{"formula": "FeSb2O4", "sg": "P42/mbc", "xc": "r²SCAN+U", "largest atomic magnetic moment [μB]": 3.47, "saturation magnetization [T]": 0.00, "energy advantage of parallel spin alignment over the best alternative arrangement [meV per magnetic atom]": -16, "experiment": "ordered moment 3.8 μB (for Fe, 4.2 K, neutron powder diffraction)"}
{"formula": "BaSiN2", "sg": "Cmce", "xc": "DFT (r2SCAN)", "K_0 [GPa]": 103}
{"formula": "Mg7Ga", "sg": "P-6m2", "xc": "DFT (r2SCAN)", "volume per atom [Å^3/atom]": 21.4}
{"formula": "BeMgSi2P4", "sg": "I-4", "xc": "AFQMC on cohesion (against r²SCAN)", "cohesive energy correction ΔE_coh from AFQMC [eV/atom]": 0.05}
{"formula": "BaAl4O7", "sg": "C2/c", "case": "(100) surface", "xc": "DFT (r2SCAN)", "surface formation energy [J m⁻²]": 1.27}
{"formula": "BiCuS2", "sg": "Pnma", "xc": "HSE06 with spin-orbit coupling", "HSE06 direct–fundamental gap difference including SOC [eV]": 0.15, "spin–orbit lowering of the HSE06 gap E_g [eV]": 0.21}
{"formula": "Cd4Se3S", "sg": "Pmn2_1", "xc": "DFT (r2SCAN)", "shear modulus μ [GPa]": 15, "modulus of elasticity [GPa]": 42}
{"formula": "NiTi4S8", "sg": "C2/m", "xc": "DFT (r2SCAN)", "magnetization M [μ_B/atom]": 0.00}
{"formula": "TiLiKF6", "sg": "P312", "xc": "QSGW with the vertex", "QP energy gap at the vertex-corrected QSGW level [eV]": 11.05, "minimum direct band gap from QSGW with vertex corrections [eV]": 11.05}
{"formula": "Fe4MnTi (10-12)", "sg": "P-3m1", "xc": "DFT (r2SCAN)", "surface formation energy [J m⁻²]": 2.19}
{"formula": "lead disulfide (0001)", "sg": "P-3m1", "xc": "r²SCAN+rVV10", "ionization potential (IP) [eV]": 6.85}
{"formula": "cubic tripotassium antimonide", "sg": "Fm-3m", "xc": "r²SCAN+rVV10", "K_0 [GPa]": 16}
{"formula": "calcite-type GaBO3", "sg": "R-3c", "xc": "DFT (r2SCAN)", "shear modulus μ [GPa]": 117, "modulus of elasticity [GPa]": 297}
{"formula": "WThB4 (221)", "sg": "Cmmm", "xc": "DFT (r2SCAN)", "surface formation energy [J m⁻²]": 2.34}
{"formula": "Ag4Sb2O5", "sg": "Pnna", "xc": "hybrid DFT (HSE06)", "calculated minimum direct band gap [eV]": 2.96}
{"formula": "AlTa4C3 MAX phase", "case": "compare: mixture", "xc": "PBEsol against the same mixture relaxed again", "ΔE vs. competing-phase mixture (PBEsol) [meV per atom]": 0.0}
{"formula": "Fe4AlGe", "sg": "P3m1", "xc": "DFT (r2SCAN)", "largest atomic magnetic moment [μB]": 2.81, "saturation magnetization [T]": 1.50, "absolute spin polarisation at the Fermi level [%]": 57, "energy advantage of parallel spin alignment over the best alternative arrangement [meV per magnetic atom]": 29}
{"formula": "RuTcZr2", "sg": "Fm-3m", "xc": "DFT (r2SCAN)", "magnetization M [μ_B/atom]": 0.00}
{"formula": "ZrSnTe", "sg": "P4/nmm", "xc": "DFT (r2SCAN)", "volume per atom [Å^3/atom]": 24.6}
{"formula": "6H-BaFeO3", "sg": "P63/mmc", "xc": "DFT (r2SCAN)", "density ρ [g cm⁻³]": 6.42, "E_hull (compound itself excluded from the hull) [meV per atom]": 23, "atomization energy per atom [eV/atom]": 5.28, "total DOS at the Fermi energy [per eV per atom]": 0.22, "experiment": "BaFeO3 (perovskite type): density 6.303 g/cm³ (X-ray cell volume)"}
{"formula": "inverse trirutile WCr2O6", "sg": "P4_2/mnm", "xc": "r²SCAN+U", "volume per atom [Å^3/atom]": 10.4, "experiment": "volume 10.35 Å³/atom (diffraction)"}
{"formula": "Li2Sn(OH)6", "sg": "P-31m", "xc": "DFT (r2SCAN)", "magnetization M [μ_B/atom]": 0.00}
{"formula": "Ba3ScB9O18", "sg": "P63/m", "xc": "DFT (r2SCAN)", "density ρ [g cm⁻³]": 3.83, "E_hull (compound itself excluded from the hull) [meV per atom]": 1, "atomization energy per atom [eV/atom]": 6.70}
{"formula": "cristobalite-like germanium(IV) selenide", "sg": "I-42d", "xc": "AFQMC on cohesion (against r²SCAN+rVV10)", "cohesive energy correction ΔE_coh from AFQMC [eV/atom]": -0.07}